{"formula": "orthorhombic La3Ni2O7", "sg": "Cmcm, No. 63", "xc": "DFT-r2SCAN", "G-modulus [GPa]": 68, "Young modulus [GPa]": 178}
{"formula": "monoclinic Cu2ZnSiTeS3", "sg": "Cm, No. 8", "xc": "HSE06+D3", "heat of formation [eV atom⁻¹]": -0.54}
{"formula": "tetragonal Pd4Sn3", "sg": "I4/mmm, No. 139", "xc": "DFT-r2SCAN", "heat of formation [eV atom⁻¹]": -0.39}
{"formula": "orthorhombic C4N6", "sg": "Cmce, No. 64", "xc": "DD-r2SCANH", "DD-r2SCANH minimum direct gap minus fundamental gap [eV]": 0.00}
{"formula": "tetragonal Cd4Te2SeS", "sg": "I-42m, No. 121", "xc": "the study of doping limits (r2SCAN+rVV10, against HSE06's band edges)", "n-type doping limit (E_CBM − E_F) [eV]": -0.67, "E_pin(p-type) − E_VBM [eV]": -0.19}
{"formula": "orthorhombic Ta2Pt3S8", "sg": "Pbam, No. 55", "xc": "DFT-r2SCAN", "ρ_calc [g/cm3]": 7.44, "energy relative to the most stable decomposition products [meV/atom]": -22, "atomization energy per atom [eV atom⁻¹]": 5.23}
{"formula": "cubic Zr2RhCu", "sg": "Fm-3m, No. 225", "xc": "DFT-r2SCAN", "G-modulus [GPa]": 30, "Young modulus [GPa]": 84}
{"formula": "rhombohedral Zr4C3N", "sg": "R-3m, No. 166", "case": "B at an interstitial site", "xc": "DFT-r2SCAN", "interstitial boron binding energy [eV]": -3.09, "effective volume of one added boron atom [Å^3]": 6.4, "M_tot(host cell + one B atom) − M_tot(host cell) [μB]": 0.00}
{"formula": "perovskite CaZrS3", "xc": "r2SCANh", "net magnetic moment μ [μB/atom]": 0.00}
{"formula": "hexagonal YNiPb", "sg": "P63mc, No. 186", "xc": "DFT-r2SCAN", "heat of formation [eV atom⁻¹]": -0.47}
{"formula": "orthorhombic Ti3W2O12", "sg": "Pbcn, No. 60", "case": "Cd at an interstitial site", "xc": "the study of a defect (r2SCAN, against HSE06's band edges, with one trapped carrier's self-interaction removed)", "E_form (mid-gap Fermi level, growth conditions favoring the defect) [eV]": -1.61, "ΔE_f of the interstitial (E_F at mid-gap, μ of the pure element) [eV]": -2.53}
{"formula": "monoclinic V6O13", "sg": "Cm, No. 8", "xc": "r2SCAN+U", "heat of formation [eV atom⁻¹]": -2.41, "experiment": "V6O13 (C2/m): formation enthalpy -1062 kcal/mol, or -2.424 eV/atom (298 K)"}
{"formula": "perovskite NaSbO3", "case": "(100) slab", "xc": "DFT-r2SCAN", "surface energy [J/m^2]": 1.42}
{"formula": "tetragonal BaPtAuSn2", "sg": "P4/nmm, No. 129", "case": "(111) slab", "xc": "DFT-r2SCAN", "surface energy [J/m^2]": 0.79}
{"formula": "monoclinic Ca3PdGe3", "sg": "C2/m, No. 12", "xc": "r2SCAN+rVV10", "bulk modulus B_0 [GPa]": 65}
{"formula": "orthorhombic Ti2Ni3Rh3", "sg": "Pmmm, No. 47", "xc": "DFT-r2SCAN", "heat of formation [eV atom⁻¹]": -0.58}
{"formula": "orthorhombic ZnGeN2", "xc": "DFT-HSE06", "HSE06 Fermi surface complexity factor for electrons": 1, "HSE06 electron effective mass along the lightest direction [m_0]": 0.21, "HSE06 electron effective mass along the heaviest direction [m_0]": 0.24, "minimum vertical separation between the two lowest conduction bands near the CBM (HSE06) [eV]": 2.48, "assured N_v*K* for electrons (HSE06)": 1, "assured electron DOS mass m_de calculated with the HSE06 hybrid functional [m_0]": 0.22}
{"formula": "orthorhombic Dy2SnS5", "sg": "Pbam, No. 55", "xc": "DFT-r2SCAN", "volume [Å³/atom]": 20.8}
{"formula": "monoclinic SiPN3", "sg": "Cc, No. 9", "xc": "DFT-r2SCAN", "ρ_calc [g/cm3]": 2.99, "atomization energy per atom [eV atom⁻¹]": 5.29}
{"formula": "orthorhombic BaCdS2", "sg": "Pnma, No. 62", "xc": "DFT-HSE06", "computed smallest direct gap [eV]": 2.66, "computed SOC-corrected band gap [eV]": 2.66}
{"formula": "SrGeTeO6", "sg": "P312", "xc": "DFT-r2SCAN", "volume [Å³/atom]": 13.5, "experiment": "volume 13.34 Å³/atom (diffraction)"}
{"formula": "monoclinic C2SO4F4", "sg": "P21/c, No. 14", "case": "(30-2) slab", "xc": "r2SCAN+rVV10", "surface energy [J/m^2]": 0.13}
{"formula": "Li16Ta15NbO48", "sg": "Cm", "xc": "r2SCANh", "net magnetic moment μ [μB/atom]": 0.00}
{"formula": "cubic Laves phase MgCu2", "case": "(111) slab", "xc": "DFT-r2SCAN", "remark": "on the Mg side of (111), with the saddle 0.19 eV below the gas", "r2SCAN E_act for surface dissociation of H2O (gas-phase initial state) [eV]": 0.00}